Simulation summary

Al₂GaInO₆ [Cm]
functional: GGA-PBE
mean electron effective mass: 0.32 electron masses

ZnMgO₂ [R3̄m], ε_biax = +2.4% in the (0001) plane
functional: MACE-MPA-0 (machine-learned potential)
lowest optical phonon at the zone centre (negative if imaginary): 144.1 cm⁻¹

B2 cobalt monoaluminide
functional: LAK
density of states within about 0.2 eV of the Fermi level: 0.333 states/eV per atom
mean Fermi velocity: 3.013 10⁵ m/s

AlGa₂PAs₂ [P3m1], uniaxial strain ε = +2.4% along [0001]
functional: GGA-PBE
lattice constant a: 3.989 Å
lattice constant c: 10.04 Å
density: 4.171 g/cm³
mean distance to the nearest neighbour: 2.447 Å
shortest distance from As to its first shell of neighbours: 2.466 Å
longest distance from As to its first shell of neighbours: 2.522 Å

marcasite-type ruthenium diarsenide [Pnnm], uniaxial strain ε = +1.5% along [010]
functional: r²SCAN
volume: 17.0 Å³ per atom
measured: unstrained RuAs2 (Pnnm): volume 16.61 Å³/atom (diffraction)

ScGe₂NbO₆ [Amm2]
functional: RPBE
remark: doubtful: it includes the strain energy of another functional's geometry
formation energy: -2.09 eV per atom

Co5C8 [F-43m]
functional: GGA-PBEsol
remark: doubtful
density of states within about 0.4 eV of the Fermi level: 0.584 states/eV per atom
spin polarisation near the Fermi level: -1.03 %

Ti2TaVSi4 [Pmmm], -1.2% uniaxial strain along [100]
functional: GGA-PBEsol
lattice constant a: 3.441 Å
lattice constant b: 4.328 Å
lattice constant c: 7.538 Å
density: 6.508 g/cm³
mean distance to the nearest neighbour: 2.532 Å
shortest distance from Ta to its first shell of neighbours: 2.610 Å

AlNi₆Pd [P4/mmm], ε_biax = +1.6% in the (001) plane
functional: GGA-PBEsol
strain normal to the (001) plane: -2.080 %

cubic SrTiO3 [Pm-3m], -4.5% biaxial strain in the (111) plane
functional: GW (G0W0@PBEsol)
computed band gap: 3.29 eV
measured: unstrained SrTiO3 (cubic perovskite, Pm-3m): band gap 3.2 eV

GeTiO₄ [F4̄3m], ε_biax = -1.5% in the (001) plane
functional: GGA-PBE
remark: without LO-TO splitting
highest zone-center phonon frequency: 1005 cm⁻¹

In₄TeSeS₂, freestanding sheet, +2% in-plane uniaxial strain perpendicular to the shortest lattice vector, other dimensions fixed
functional: GGA-PBE
mean electron effective mass: 0.20 electron masses